{"formula": "PbFCl-type BaFI", "xc": "SevenNet-0+D3(BJ) (machine-learned potential)", "volume [Å³/atom]": 29, "experiment": "volume 28.74 Å³/atom (diffraction)"}
{"formula": "AuCu", "sg": "P-6m2", "xc": "MACE-MPA-0 (machine-learned potential)", "volume [Å³/atom]": 15, "experiment": "AuCu (P4/mmm): volume 14.39 Å³/atom (diffraction)"}
{"formula": "TiCoCuAl", "sg": "Pmm2, #25", "xc": "EAM (force field)", "remark": "doubtful: it relaxed to a cell whose proportions differ from the given one's by over 8%", "volume [Å³/atom]": 14}
{"formula": "YI3", "sg": "R-3, #148", "xc": "SevenNet-l3i5+D3(BJ) (machine-learned potential)", "volume [Å³/atom]": 41, "experiment": "volume 42.23 Å³/atom (293 K, diffraction)"}
{"formula": "3C-SiC", "sg": "F-43m", "xc": "MS2", "volume [Å³/atom]": 10, "experiment": "volume 10.35 Å³/atom (diffraction)"}
{"formula": "LiBiTi2O6", "sg": "R3, #146", "xc": "LDA", "volume [Å³/atom]": 11}
{"formula": "ordered In0.25Ga0.75Sb", "sg": "P-43m, #215", "xc": "PET-OMAD-S (machine-learned potential)", "volume [Å³/atom]": 30}
{"formula": "HfSnS4", "sg": "Imma", "xc": "PBEsol", "volume [Å³/atom]": 23}